Simulation summary

Formula & Space group & Theory & Remark & Result & observed \\
\hline
monoclinic La2MgIn2 & C2/m, monoclinic & r2SCAN & - & calculated band gap 0.00 eV & - \\
2H-LiTaS2 & P63/mmc & r2SCAN & - & energy above hull 0.0 meV/atom; cohesive energy 5.31 eV/atom; density 6.68 g/cm³; formation energy with spin-orbit coupling -1.441 eV/atom & - \\
trigonal TlPbDyCl6 & P-31c, trigonal & r2SCAN+rVV10 & - & mean electron effective mass 1.80 m_e & - \\
CaPb4Se5 & I4/mmm & r2SCAN+rVV10 & - & mean electron effective mass 0.21 m_e & - \\
orthorhombic Sr2ErGaS5 & Cmc21, orthorhombic & r2SCAN & 4f levels left out & energy above hull 17 meV/atom; density 4.43 g/cm³ & - \\
monoclinic CrTiVSe4 & Cm, monoclinic & r2SCAN & - & mean Bader basin volume (Cr) 10.8 Å³; mean Bader basin volume (Ti) 10.3 Å³; mean Bader basin volume (V) 11.5 Å³; mean Bader basin volume (Se) 26.7 Å³ & - \\
tetragonal Mg5Zn2Sn & I4/mcm, tetragonal & r2SCAN & - & volume 20.9 Å³/atom & - \\
tetragonal La2NbPt3Si4 & P-4m2, tetragonal & r2SCAN & - & states at the Fermi level per eV per atom of its element (La 5d) 0.34; states at the Fermi level per eV per atom of its element (La 4f) 0.049; states at the Fermi level per eV per atom of its element (Nb 4d) 1.46; states at the Fermi level per eV per atom of its element (Pt 5d) 0.16; states at the Fermi level per eV per atom of its element (Si 3p) 0.17 & - \\
orthorhombic Ta3Ni2Pt3 & Immm, orthorhombic & r2SCAN & - & formation energy -0.53 eV/atom & - \\
rhombohedral Sc4Pt2CuZn & R-3m, rhombohedral & r2SCAN & - & reflectance (450 nm) 25 %; reflectance (550 nm) 30 %; reflectance (633 nm) 49 %; reflectance (650 nm) 53 % & - \\
rhombohedral Mg2CoCr3S8 & R-3m, rhombohedral & r2SCAN & - & hole mass (in the ab plane) 5.1 m_e; hole mass (along c) 4.9 m_e & - \\
monoclinic K2CaZn2Se4 & C2/m, monoclinic & r2SCAN+rVV10 & - & hole mass (along b) 0.34 m_e; hole mass (at 6° from c) 2.2 m_e; hole mass (at 6° from the normal to the bc plane) 11 m_e & - \\
rhombohedral Mg12InGa6 & R-3, rhombohedral & r2SCAN & - & formation energy -0.08 eV/atom & - \\
tetragonal Rb4NpPu3O12 & I4/mmm, tetragonal & r2SCAN+U & - & nearest neighbours (Np–O) 2.07 Å; nearest neighbours (Pu–O) 2.08 Å; nearest neighbours (Rb–O) 3.05 Å & - \\
orthorhombic Zr5Ru6In & Immm, orthorhombic & r2SCAN & - & resistivity times mean free path along worst axis 29.2 ×10⁻¹⁶ Ω m² & - \\
matlockite-type calcium hydride chloride & - & r2SCAN & - & quadrupole coupling size (H) 0.0014 MHz; highest NQR line (H) 0.001 MHz; field gradient Vzz (Cl) -1.82 ×10²¹ V/m²; field gradient's asymmetry (Cl) 0.00; quadrupole coupling size (Cl) 3.60 MHz; highest NQR line (Cl) 1.80 MHz & - \\
tetragonal Al2MoO6 & P42/mnm, tetragonal & r2SCAN & - & bulk over shear modulus 1.72; longitudinal sound speed 9.36 km/s; transverse sound speed 5.36 km/s; mean sound speed 5.95 km/s; Debye temperature 834 K; minimum lattice thermal conductivity 2.5 W/(m K) & - \\
hexagonal titanium silicon carbide & P63/mmc, hexagonal & r2SCAN & - & states at the Fermi level per eV per atom of its element (Ti 3d) 0.59; states at the Fermi level per eV per atom of its element (Si 3p) 0.14; states at the Fermi level per eV per atom of its element (C 2p) 0.049 & - \\
SrAg2Ga6 & Immm & r2SCAN & - & field gradient Vzz (Sr) -3.06 ×10²¹ V/m²; field gradient's asymmetry (Sr) 0.56; quadrupole coupling size (Sr) 22.6 MHz; highest NQR line (Sr) 3.67 MHz; field gradient Vzz (Ag) -4.37 ×10²¹ V/m²; field gradient's asymmetry (Ag) 0.74 & - \\
monoclinic LaHfTaN3 & P21/m, monoclinic & r2SCAN & - & mean Bader charge (La) 1.63 e; mean Bader charge (Hf) 2.12 e; mean Bader charge (Ta) 1.71 e; mean Bader charge (N) -1.82 e & - \\
tetragonal W2Ru5SiB2 & P4/mbm, tetragonal & r2SCAN & - & elastic constant (C11) 568 GPa; elastic constant (C12) 231 GPa; elastic constant (C13) 187 GPa; elastic constant (C33) 648 GPa; elastic constant (C44) 204 GPa; elastic constant (C66) 156 GPa & - \\
trigonal erbium trihydride & - & r2SCAN & - & electrons per atom (filled shells, Er 5d) 2.0; band centre from the Fermi level (filled shells, Er 5d) -3.96 eV; electrons per atom (filled shells, H 1s) 1.2; band centre from the Fermi level (filled shells, H 1s) -4.27 eV & - \\
Au6InSn & I4/mmm & r2SCAN & - & electrons per atom (filled shells, Au 5d) 9.7; band centre from the Fermi level (filled shells, Au 5d) -4.46 eV; electrons per atom (filled shells, In 5s) 1.4; band centre from the Fermi level (filled shells, In 5s) -5.70 eV; electrons per atom (filled shells, In 5p) 2.2; band centre from the Fermi level (filled shells, In 5p) -4.21 eV & - \\
Pd6Cu2Ga & Fmmm & r2SCAN & - & shear modulus 53.4 GPa; Young's modulus 145 GPa; Poisson ratio 0.36; density 11 g/cm³; hydrostatic bulk modulus 174 GPa; universal anisotropy index 2.3 & - \\
monoclinic Y4Ni4Al & C2/m, monoclinic & r2SCAN & - & absorption of a small sphere in water (400 to 700 nm) 19 μm²/μm³; absorption of a small sphere in water (700 to 1350 nm) 5.8 μm²/μm³ & - \\
rhombohedral Sb8Te9 & R-3m, rhombohedral & r2SCAN+rVV10 & - & bulk modulus 33 GPa & - \\
hexagonal Zr6SnO2F22 & P63mc, hexagonal & r2SCAN & - & hydrostatic bulk modulus 120 GPa & - \\
cubic silver & Fm-3m, cubic & r2SCAN & metallic, and in good metals electrons carry most of the heat & electronic thermal conductivity by Wiedemann Franz at 300 K 410 W/(m K); bulk over shear modulus 3.52; longitudinal sound speed 3.71 km/s; transverse sound speed 1.68 km/s; mean sound speed 1.90 km/s; Debye temperature 218 K; minimum lattice thermal conductivity 0.59 W/(m K) & longitudinal speed of sound 3.6 km/s (isotropic), transverse speed of sound 1590 m/s (from measured elastic properties), mean speed of sound 1.817 km/s (Debye average of CRC Handbook measured speeds), Debye temperature 227.3 K (compiled low-temperature limit) \\
TbFe4P12 & Im-3 & r2SCAN & - & permittivity at 633 nm (ε1) 23; permittivity at 633 nm (ε2) 15 & - \\
RbTiICl4 & C2/m & r2SCAN+rVV10 & - & nearest neighbours (Ti–Cl) 2.21 Å; nearest neighbours (Ti–I) 2.82 Å; nearest neighbours (Rb–Cl) 3.26 Å & - \\
rhombohedral Sr2Mg5Zn12 & R-3m, rhombohedral & r2SCAN & - & permittivity at 633 nm (ε1) -20; permittivity at 633 nm (ε2) 20 & - \\
tetragonal Ce3Cr2N6 & I4/mmm, tetragonal & r2SCAN & - & resistivity times mean free path along worst axis 248 ×10⁻¹⁶ Ω m² & - \\